Simulation summary

Q: What does PET-OMAD-S+D3(BJ) (machine-learned potential) give for hexagonal SiHBr3 (space group P6_3, hexagonal) (remark: doubtful: it relaxed to a cell whose proportions differ from the given one's by over 8%; without LO-TO splitting)?
A: The ω_max(Γ) is 2227 cm^-1.

Q: What does MACE-MPA-0 (machine-learned potential) give for P2Ir2O7 (space group Fd-3m) (remark: without LO-TO splitting)?
A: The ω_max(Γ) is 744 cm^-1.

Task: estimate the SevenNet-0 (machine-learned potential) result for rhombohedral CsClF6 (space group R-3m, rhombohedral) (remark: without LO-TO splitting).
Answer: ω_max(Γ) 565 cm^-1

Task: estimate the rVV10 result for monoclinic CBr3F3Si (space group C2/m, monoclinic) (remark: without LO-TO splitting).
Answer: ω_max(Γ) 1108 cm^-1

Q: What does MACE-MPA-0 (machine-learned potential) give for monoclinic Rh2CuAl (space group P2/m, monoclinic) (remark: without LO-TO splitting)?
A: The ω_max(Γ) is 290 cm^-1.

Q: What does SevenNet-l3i5 (machine-learned potential) give for rhombohedral Mn3Fe2Ni2 (space group R3m, rhombohedral) (remark: without LO-TO splitting)?
A: The ω_max(Γ) is 374 cm^-1.

Q: What does SevenNet-0 (machine-learned potential) give for monoclinic PdCo2Pt5Ni2 (space group P2/m, monoclinic) (remark: without LO-TO splitting)?
A: The ω_max(Γ) is 216 cm^-1.

Q: What does MACE-MPA-0 (machine-learned potential) give for orthorhombic Ru4Ni2Pd3 (space group Immm, orthorhombic) (remark: without LO-TO splitting)?
A: The ω_max(Γ) is 178 cm^-1.

Task: estimate the MACE-MPA-0 (machine-learned potential) result for tetragonal MnCo4Ni4 (space group I4/mmm, tetragonal) (remark: without LO-TO splitting).
Answer: ω_max(Γ) 235 cm^-1

Q: What does PET-OMat-S (machine-learned potential) give for cubic TaCo7 (space group Fm-3m, cubic) (remark: without LO-TO splitting)?
A: The ω_max(Γ) is 257 cm^-1.

Task: estimate the EAM (force field) result for tetragonal Fe4CoAl5 (space group P4/mmm, tetragonal) (remark: without LO-TO splitting).
Answer: ω_max(Γ) 291 cm^-1

Q: What does PBEsol give for tetragonal Ti2Fe2Rh2ZnAl (space group P-4m2, tetragonal) (remark: without LO-TO splitting)?
A: The ω_max(Γ) is 364 cm^-1.

Q: What does MACE-MPA-0 (machine-learned potential) give for MgLuCu2 (space group P4/mmm) (remark: without LO-TO splitting)?
A: The ω_max(Γ) is 230 cm^-1.

Q: What does r²SCAN+D3(BJ) give for CTe2 (space group Cmce) (at 3 GPa) (remark: without LO-TO splitting)?
A: The ω_max(Γ) is 1069 cm^-1.

Task: estimate the MACE-MPA-0 (machine-learned potential) result for monoclinic Ba2LaRhO6 (space group C2/m, monoclinic) (remark: without LO-TO splitting).
Answer: ω_max(Γ) 664 cm^-1

Q: What does PBEsol give for monoclinic Ba3Au2P4 (space group C2/m, monoclinic) (remark: without LO-TO splitting)?
A: The ω_max(Γ) is 342 cm^-1.

Q: What does PET-MAD-S 1.6+D3(BJ) (machine-learned potential) give for BaAt2 (space group P-3m1) (remark: without LO-TO splitting)?
A: The ω_max(Γ) is 90 cm^-1.

Task: estimate the HSE06+D3 result for COS (space group R3m) (at 2 GPa) (remark: without LO-TO splitting).
Answer: ω_max(Γ) 2096 cm^-1
In experiments on COS (R3m), the highest zone-centre phonon is 2004 cm⁻¹ (film, 65 K, infrared transmission at normal incidence).

Q: What does PBEsol give for hexagonal HfTa6P4 (space group P-6m2, hexagonal) (remark: without LO-TO splitting)?
A: The ω_max(Γ) is 456 cm^-1.

Q: What does PET-OMat-S (machine-learned potential) give for Ti2Pt6B (space group Fm-3m) (remark: without LO-TO splitting)?
A: The ω_max(Γ) is 570 cm^-1.

Q: What does r2SCAN give for trigonal CdHgSSe (space group P3m1, trigonal) (biaxial ε_∥ = -1.6%, (0001) plane) (remark: without LO-TO splitting)?
A: The ω_max(Γ) is 255 cm^-1.

Q: What does rVV10 give for triclinic C19H15NO6S4 (space group P-1, triclinic) (remark: without LO-TO splitting)?
A: The ω_max(Γ) is 3122 cm^-1.

Task: estimate the PET-OMAD-S (machine-learned potential) result for SnZn5SeTe5 (space group Cm) (remark: without LO-TO splitting).
Answer: ω_max(Γ) 221 cm^-1

Task: estimate the rigid-ion Morse (force field) result for Sr4CaO5 (space group I4/m) (remark: without LO-TO splitting).
Answer: ω_max(Γ) 436 cm^-1